Computed values

Compound, Space group, Case, Method, Volume [Å³/atom], observed
Al2LuN3, "Imm2, no. 44", -, PBEsol, 12.2, -
ordered AgIn0.25Ga0.75Sb, "Pm, no. 6", -, PBEsol, 21.3, -
chalcopyrite cadmium germanium phosphide, -, -3% biaxial strain parallel to (110), HSE06, 21.7, unstrained CdGeP2 (I-42d): volume 22.15 Å³/atom (diffraction)
δ′-NbN, P63/mmc, +1.5% uniaxial strain along [1-100], r²SCAN, 10.7, unstrained NbN (P63/mmc): volume 10.55 Å³/atom (diffraction)